Calculated properties

Al3MnRh2 in P4/mmm, cell parameters taken from MnCo2Al3 by DFT (PBEsol) → lowest Γ-point phonon frequency excluding acoustic modes (imaginary reported as negative) 147.3 1/cm
CsAuCdSe2 in Cmme, +1.5% biaxial strain in the (001) plane by DFT (PBEsol) → static relative permittivity 12.1
β-tin in I41/amd, biaxially strained by -1% in the (110) plane by HSE06 hybrid DFT → DOS within ~0.2 eV of EF 0.412 states/eV per atom, avg. Fermi velocity vF 14.43 10⁵ m/s, energy relative to the unstrained structure 1.598 meV atom⁻¹, mean in-plane stress σ∥ (positive = tensile) -1.023 GPa
AlBi5Ga5P in P3m1 by HISS+SOC → calculated band-gap energy 0.00 eV
Al2As3B in P3m1, -0.5% axial strain in the [0001] direction by DFT-LDA → calculated minimum direct band gap 0.489 eV
BCa2ClN2 in R-3m by DFT (PBEsol) → volume per atom 17.2 Å³ per atom; vs lab value: BCa2ClN2 (Pnma): volume 16.94 Å³/atom (diffraction)
CdNi2Sc3 in P4/mmm by HSE06 hybrid DFT → DOS within ~0.2 eV of EF 0.519 states/eV per atom, shear modulus (VRH average) 43.86 GPa, modulus of elasticity (Hill average) 112.9 GPa, elastic stiffness coefficient c11 160.3 GPa, elastic stiffness coefficient c12 70.70 GPa, elastic stiffness coefficient c13 53.72 GPa
GaIn3S4 in R3m by SG4 → electron effective mass 0.16 m0
Be2Se3TeZn2 in Pm by r2SCAN meta-GGA (remark: without LO-TO splitting) → ω_max(Γ) 494 1/cm
NiPdV in P-6m2 by HSE06 hybrid DFT → calculated band-gap energy 0.00 eV
Hf2Ta2C3N in Pmmm by DFT (PBEsol) → formation energy per atom -1.06 eV atom⁻¹
LaPtGe3 in I4mm by MS2 → DOS within ~0.2 eV of EF 0.261 states/eV per atom